Computed values

PBEsol gives ordered HgS₀.₅Se₀.₅ [#156] (biaxial ε∥ = +1.2%, (0001) plane) (remark: without LO-TO splitting) a highest zone-center phonon of 239 cm⁻¹. GW (G0W0 from PBE) gives NaNO₂ [#44] (+1.6% [010] uniaxial strain) a theoretical smallest direct gap of 6.786 eV. Experimentally, unstrained NaNO2 (Imm2) has an optical gap of 3.14 eV (293.15 K, optical absorption edge). SCAN gives Al₃GaSb₂As₂ [#35] (+3.6% (001) biaxial strain, out-of-plane dimension fixed) a hole mass (harmonic mean over directions) of 0.117 m_e. PBEsol gives SiGe3 [P-4m2] (remark: doubtful: the gap is so narrow that the bands may be inverted) a hole mass (harmonic mean over directions) of 0.085 m_e. HSE06 gives Li4ZrTiSi2O10 [P4mm] (-1.2% biaxial strain in the (001) plane) a theoretical band gap of 5.24 eV. SevenNet-0 (machine-learned potential) predicts that Lu2Pt8GaSb [R3m] (at 5 GPa) has a volume of 17.9 Å³ per atom. PBE predicts that LaF₃ [#221] has a lowest optical phonon at the zone centre (negative if imaginary) of 74.75 cm⁻¹, a mean electronic relative permittivity of 1.984, a long-wavelength refractive index (mean over directions) of 1.409 and a birefringence (extraordinary less ordinary index) of 0.000. In the lab, LaF3 (P-3c1) shows a refractive index of 1.615 (single crystal, at 442 nm, 300 K). PBEsol gives Co₆TaGeSi [#174] (ferromagnetic order) a lattice constant a of 6.703 Å, a lattice constant c of 2.647 Å, a density of 10.24 g/cm³ and a mean distance to the nearest neighbour of 2.381 Å. WC gives tetragonal GeO₂ (-0.8% [100] uniaxial strain) (remark: without LO-TO splitting) a highest zone-center phonon of 811 cm⁻¹. In the lab, unstrained GeO2 (rutile, P42/mnm) shows a highest zone-centre phonon of 870 cm⁻¹ (single crystal, B2g, Raman). PBEsol gives FeCoSb4 [P2/m] a magnetic moment of 0.06 μB per atom. PET-OMat-S (machine-learned potential) predicts that Nb₃WC₂ [#8] (+0.5% [001] uniaxial strain) has a volume of 13.9 Å³ per atom. PET-OMat-S (machine-learned potential) gives Ti₃Mo₃Si₅ [#8] (remark: doubtful: it relaxed to a cell whose proportions differ from the given one's by over 8%) a volume of 16.5 Å³ per atom.